{"formula": "cubic TlF", "sg": "Pm-3m", "xc": "GGA-PBEsol", "unit-cell parameter a [angstrom]": 3.326, "ρ [g/cm3]": 10.08, "average nearest-neighbor distance [angstrom]": 2.881, "lab value": "TlF (Pbcm): density 8.23 g/cm³ (277 K)"}
{"formula": "zinc blende CdTe", "sg": "F-43m", "case": "at 1 GPa", "xc": "GGA-PBE", "effective mass of electrons [m₀]": 0.06, "lab value": "CdTe (F-43m) at ambient pressure: electron mass 0.096 m_e"}
{"formula": "matlockite-type SrFCl", "xc": "PBE+D3", "calculated band gap E_g [eV]": 5.92}
{"formula": "rhombohedral CoAg2Cu", "sg": "R3m", "case": "-2% uniaxial strain along [0001]", "xc": "DFT-LDA", "magnetization M [μB per atom]": 0.38}
{"formula": "tetragonal PtAu", "sg": "P4/mmm", "case": "-0.5% biaxial strain in the (110) plane", "xc": "GGA-PBE", "remark": "without LO-TO splitting", "highest phonon wavenumber at q = 0 (without LO–TO splitting) [cm⁻¹]": 167}
{"formula": "rhombohedral LiAlTe2", "sg": "R3m", "xc": "PET-OMat-S (machine-learned potential)", "ΔE_f [eV per atom]": -0.63}
{"formula": "γ'-MoC", "sg": "P63/mmc", "xc": "GGA-PBEsol", "electronic density of states near the Fermi level (within about 0.2 eV) [states/eV per atom]": 0.344}
{"formula": "CdZnO2", "sg": "P3m1", "case": "-1% biaxial strain in the (0001) plane", "xc": "r2SCAN meta-GGA", "atomic volume [Å³/atom]": 13.9}
{"formula": "tetragonal ordered Sn0.25Si0.25Ge0.5", "sg": "P-4m2", "case": "+3.6% uniaxial strain along [001]", "xc": "GGA-PBE", "remark": "without LO-TO splitting", "highest phonon wavenumber at q = 0 (without LO–TO splitting) [cm⁻¹]": 349}
{"formula": "Ti4C3N", "sg": "Pm-3m", "xc": "GGA-PBE", "bulk modulus [GPa]": 258}
{"formula": "alpha-quartz SiO2", "sg": "P3221", "xc": "DFT-LDA", "calculated minimum vertical band gap [eV]": 6.043, "lab value": "SiO2 (P42/mnm): optical gap 8.75 eV (single crystal, 290 K, optical absorption threshold)"}
{"formula": "trigonal CaMg2As2", "sg": "P-3m1", "xc": "PET-OMat-S+D3(BJ) (machine-learned potential)", "remark": "without LO-TO splitting", "highest phonon wavenumber at q = 0 (without LO–TO splitting) [cm⁻¹]": 285}
{"formula": "beta-NiZn", "sg": "Pm-3m", "xc": "GGA-PBE", "unit-cell parameter a [angstrom]": 2.889, "ρ [g/cm3]": 8.548, "average nearest-neighbor distance [angstrom]": 2.502, "shortest Ni nearest-neighbor distance [angstrom]": 2.502, "lab value": "a = 2.92 Å (β, cP2)"}
{"formula": "GeSi2N4", "sg": "Cc", "xc": "DFT-LDA", "effective mass of electrons [m₀]": 0.61}
{"formula": "cubic K2AgAlCl6", "sg": "Fm-3m", "case": "+0.8% biaxial strain in the (001) plane", "xc": "GLLB-SC", "effective mass of electrons [m₀]": 0.35}
{"formula": "zinc blende InSb", "sg": "F-43m", "xc": "PW91", "remark": "without LO-TO splitting", "highest phonon wavenumber at q = 0 (without LO–TO splitting) [cm⁻¹]": 165, "lab value": "highest zone-centre phonon 180 cm⁻¹ (zinc blende, Raman spectroscopy)"}
{"formula": "rhombohedral InGaO3", "sg": "R3c", "xc": "r2SCAN meta-GGA", "unit-cell parameter a [angstrom]": 5.265, "unit cell dimension c [angstrom]": 13.82, "ρ [g/cm3]": 6.982, "average nearest-neighbor distance [angstrom]": 1.980, "shortest In–X distance (X in the first shell) [angstrom]": 2.117, "longest In bond length in the first coordination shell [angstrom]": 2.255}
{"formula": "RbAgAu6S4", "sg": "Cm", "case": "-1% uniaxial strain along [010]", "xc": "PET-OMat-S (machine-learned potential)", "elastic strain energy [meV atom⁻¹]": 1.366, "stress along the uniaxial loading direction (positive for tension) [GPa]": -1.562}
{"formula": "trigonal Cd3SSeTe", "sg": "P3m1", "xc": "r2SCAN meta-GGA", "remark": "without LO-TO splitting", "highest phonon wavenumber at q = 0 (without LO–TO splitting) [cm⁻¹]": 266}
{"formula": "monoclinic GeSiN2O", "sg": "Cm", "case": "+3% biaxial strain in the (001) plane, other dimensions held", "xc": "DFT-LDA", "average nearest-neighbor distance [angstrom]": 1.719, "shortest Si–X distance (X in the first shell) [angstrom]": 1.652, "longest Si bond length in the first coordination shell [angstrom]": 1.764}
{"formula": "tetragonal TlSbTe2", "sg": "P4/mmm", "xc": "GGA-PBE", "atomic volume [Å³/atom]": 31.2, "lab value": "TlSbTe2 (R-3m): volume 32.93 Å³/atom (diffraction)"}
{"formula": "CuAl3", "sg": "Pm-3m", "xc": "EAM (force field)", "Debye temperature from elastic constants [K]": 578.1}
{"formula": "Co2Ni2Cu", "sg": "R-3m", "case": "-3% biaxial strain in the (0001) plane", "xc": "EAM (force field)", "atomic volume [Å³/atom]": 10.7}
{"formula": "rhombohedral ScZnAlO4", "sg": "R3m", "xc": "MACE-MPA-0 (machine-learned potential)", "ΔE_f [eV per atom]": -2.88}